DFT results

According to r²SCAN, aluminum nitride (AlN) (Fm-3m) has a calculated band gap of 5.47 eV. Experimentally, AlN (adamantine, P63mc) has a band gap of 6.2 eV (300 K).
According to rVV10, tetragonal bismuth oxybromide (P4/nmm) has a calculated band gap of 2.05 eV. Experimentally, it has an optical gap of 2.84 eV (Tauc plot).
At the PBEsol level, a (11-20)-oriented GaAlAsSb surface (P3m1) (4.2 Å thick film) shows a calculated band gap of 1.60 eV.
At the r²SCAN level, the (010) surface of Ag2PdO2 (Immm) (9.1 Å film) shows a calculated band gap of 0.00 eV.
At the HSEsol level, CdInGaSe4 (I-4) shows a calculated band gap of 1.84 eV.
According to HSE06, GeSiO4 (Cmmm) has a calculated band gap of 4.57 eV.
At the HSE06@PBE level, a 2D slab of Li2Mo6P3Cl3 (Pm) (1L) shows a calculated band gap of 0.21 eV.
According to PBEsol, InAl2N3 (Cmc2_1) has a calculated band gap of 1.50 eV.
According to PBEsol, a (110)-oriented LiVF4 surface (I4_1/a) (5.1 Å thick film) (remark: doubtful: the gap is so narrow that the bands may be crossed or inverted) has a calculated band gap of 0.06 eV.
According to PBE, a (101)-oriented ZnZr2 surface (I4/mmm) (9.5 Å thick film) has a calculated band gap of 0.00 eV.
According to r²SCAN, Pb3Sn2GeP6 (P31m) has a calculated band gap of 0.82 eV.
At the HSE06@PBE level, a (11-20)-oriented wurtzite magnesium telluride surface (11.4 Å thick film) shows a calculated band gap of 3.44 eV. Experiment gives bulk MgTe (β, wurtzite, P63mc) a band gap of 3.49 eV (direct).
According to PBEsol, GaAlO3 (R-3) has a calculated band gap of 3.70 eV. Experimentally, GaAlO3 (alloy, R-3c) has a band gap of 6.45 eV (film, XPS energy-loss onset).
According to GLLB-SC, Ag2GeS3 (Cmc2_1) has a calculated band gap of 1.25 eV. Experimentally, it has a band gap of 1.98 eV (optical absorption edge).
At the HSE06 level, a (11-20)-oriented Y3In2N5 surface (R-3m) (6.9 Å thick film) shows a calculated band gap of 1.41 eV.
At the LDA level, Al6P2As3Sb (Cm) shows a calculated band gap of 1.03 eV.
According to HSE06, the (110) surface of PbCl2 (Fm-3m) (12.2 Å film) has a calculated band gap of 4.26 eV. In the lab, bulk PbCl2 (orthorhombic, Pnma) shows a band gap of 4.88 eV (298 K).
According to PBE0, LaLuZr2O7 (Imma) has a calculated band gap of 5.35 eV.
According to PBEsol, the (10-10) surface of cinnabar (mercury sulfide) (11.9 Å thick film) has a calculated band gap of 1.53 eV. In the lab, bulk HgS (hexagonal, P3121) shows a band gap of 2.0 eV (300 K).
According to PBE+D3(BJ), a 2D slab of ScPd5I2 (I4/mmm) (2 layers thick) has a calculated band gap of 0.00 eV.
According to LDA, a (11-20)-oriented EuGe2-type calcium disilicide surface (3.9 Å thick film) has a calculated band gap of 0.00 eV. Measurements on bulk CaSi2 (Cc type, tetragonal) find a band gap of 0 eV (a metal, no gap).
According to PBEsol, the (110) surface of rutile TiO2 (P42/mnm) (6.5 Å film) has a calculated band gap of 2.37 eV. Measurements on bulk TiO2 (rutile, P42/mnm) find a band gap of 3.02 eV (direct).
At the B3LYP level, MgZn3Si4N8 (P1) shows a calculated band gap of 5.45 eV.
At the PBEsol level, LiGd3Ag4 (Im-3m) shows a calculated band gap of 0.00 eV.
According to GLLB-SC, a 2D slab of α-molybdenum trioxide (Pnma) (2 layers thick) has a calculated band gap of 3.25 eV. As measured, bulk MoO3 (orthorhombic layered, Pnma) has a band gap of 3.0 eV.
At the HSE06@PBE level, Bi3SbTe6 (Pm) shows a calculated band gap of 0.70 eV.
At the PBE0@PBE level, Cd6Hg2MgZnTe10 (Pm) shows a calculated band gap of 1.62 eV.
According to PBEsol, a (010)-oriented W2MoGe3Si3 surface (Cm) (4.6 Å thick film) has a calculated band gap of 0.00 eV.
According to PBE, rocksalt silver bromide (Fm-3m) has a calculated band gap of 0.68 eV. Experiment gives it a band gap of 2.68 eV (indirect).
According to HSE06@PBE, a (110)-oriented NaSi2N3 surface (Cmc2_1) (14.3 Å thick film) has a calculated band gap of 4.33 eV.
According to PBE0@PBE, ilmenite-type magnesium metagermanate (R-3) has a calculated band gap of 6.43 eV. In experiments on MgGeO3 (Pbca), the optical gap is 5.68 eV (polycrystal, 295 K, diffuse reflectance).
According to HSE06@PBE, In2Ga4Se3S3 (Cm) has a calculated band gap of 1.73 eV.